Computed values

| Compound | Space group | Case | Functional | Remark | Result | experimental value |
|---|---|---|---|---|---|---|
| ordered NiGe0.5Si0.5 | Pmc21, orthorhombic | ε_biax = -1.2% in the (001) plane | PBEsol | - | longest distance from Ni to its first shell of neighbours 2.733 Å; strain normal to the (001) plane 1.479 % | - |
| SrZnSn2O6 | P4/mmm, tetragonal | - | SevenNet-0 (machine-learned potential) | without LO-TO splitting | highest zone-center phonon frequency 775 cm-1 | - |
| BiSbSe3 | - | isolated sheet, +2% in-plane biaxial strain | PET-MAD-S 1.6 (machine-learned potential) | - | energy relative to the unstrained cell 5.297 meV/atom; mean in-plane stress, positive in tension 1.409 N/m | - |
| orthorhombic CrVO4 | Cmcm, orthorhombic | uniaxial [001] strain of -0.5% | SCAN | - | net magnetic moment 0.50 μB/atom | - |
| fluorite-type LuH2 | - | ε_biax = -2% in the (001) plane | PBEsol | without LO-TO splitting | highest zone-center phonon frequency 1231 cm-1 | unstrained LuH2 (Fm-3m): highest zone-centre phonon = 1200 cm⁻¹ (powder, Raman spectroscopy) |
| InTe | - | isolated sheet | HSE06@PBE | - | calculated band gap 2.30 eV | - |
| BiSb | R3m, rhombohedral | uniaxial [0001] strain of +3% | MACE-MPA-0 (machine-learned potential) | doubtful: it relaxed to a cell whose proportions differ from the given one's by over 8% | energy relative to the unstrained cell 1.590 meV/atom; uniaxial stress, positive in tension 0.495 GPa | - |
| ordered InP0.5As0.5 | P-4m2, tetragonal | ε_biax = +2% in the (110) plane | PW91 | without LO-TO splitting | highest zone-center phonon frequency 276 cm-1 | - |
| ordered InTe0.125S0.375Se0.5 | P3m1, trigonal | - | r²SCAN+D3(BJ) | - | volume 29.2 Å³/atom | - |
| ZnGeH6 | Imma, orthorhombic | - | HSE06@PBE | - | calculated band gap 0.84 eV | - |
| K2SeBr6 | Fm-3m | - | GLLB-SC | - | mean electron effective mass 0.40 m_e | - |
| PdCuNiSn | Pmm2, orthorhombic | - | PBE | - | density of states within about 0.2 eV of the Fermi level 0.495 states/eV per atom | - |
| HfO2 | Pca21, orthorhombic | - | PBE | doubtful | calculated smallest direct gap 4.511 eV | HfO2 (phase not stated): smallest direct gap = 5.9 eV |
| ZnGa2Se4 | Ama2, orthorhombic | ε_biax = -1% in the (001) plane | PBEsol | - | volume 23.3 Å³/atom | - |
| SnWO5 | Pm, monoclinic | P = 5 GPa | WC | - | volume 12.9 Å³/atom | - |
| HfMoN2 | P-3m1 | -1% biaxial strain in the (11-20) plane | PBE | - | density of states within about 0.2 eV of the Fermi level 0.293 states/eV per atom; energy relative to the unstrained cell 4.441 meV/atom; mean in-plane stress, positive in tension -6.532 GPa | - |
| Hf5NbC6 | C2/m, monoclinic | ε_biax = +1% in the (001) plane | r²SCAN | doubtful | energy relative to the unstrained cell 4.356 meV/atom | - |
| TlGaSe2 | - | isolated sheet | PET-OMAD-S (machine-learned potential) | - | lowest optical phonon at the zone centre (negative if imaginary) 36.92 cm⁻¹ | - |
| Ag5LiF6 | P-3m1, trigonal | ε_biax = -2% in the (0001) plane | PBE | - | lattice constant a 3.080 Å; lattice constant c 19.73 Å; density 6.765 g/cm³; mean distance to the nearest neighbour 2.390 Å; shortest distance from Ag to its first shell of neighbours 2.489 Å; longest distance from Ag to its first shell of neighbours 2.520 Å | - |
| Ti6GaBSb | P-6, hexagonal | uniaxial [0001] strain of -0.5% | PBE | - | lattice constant a 7.011 Å; lattice constant c 3.389 Å; density 5.633 g/cm³; mean distance to the nearest neighbour 2.546 Å; shortest distance from Ga to its first shell of neighbours 2.731 Å; longest distance from Ga to its first shell of neighbours 2.752 Å | - |
| ordered W0.5Mo0.5Se2 | - | isolated sheet, in-plane uniaxial ε = +1.5%, ⊥ shortest lattice translation | PBE | without LO-TO splitting | highest zone-center phonon frequency 329 cm-1 | - |
| Hf2SnO6 | P-3m1, trigonal | - | PBE | - | density 9.540 g/cm³; mean distance to the nearest neighbour 2.195 Å; lattice constant a 3.566 Å; lattice constant c 9.038 Å; mean distance from the Sn site to its 8 nearest neighbours 2.226 Å | - |
| Pb2P2S7 | C2, monoclinic | uniaxial [001] strain of +0.5% | PET-OMat-S (machine-learned potential) | doubtful: it relaxed to a cell whose proportions differ from the given one's by over 8% | volume 27.6 Å³/atom | - |
| Rb6AuCuO2 | P-6m2, hexagonal | ε_biax = +3.6% in the (0001) plane | PBEsol | - | strain normal to the (0001) plane -0.288 % | - |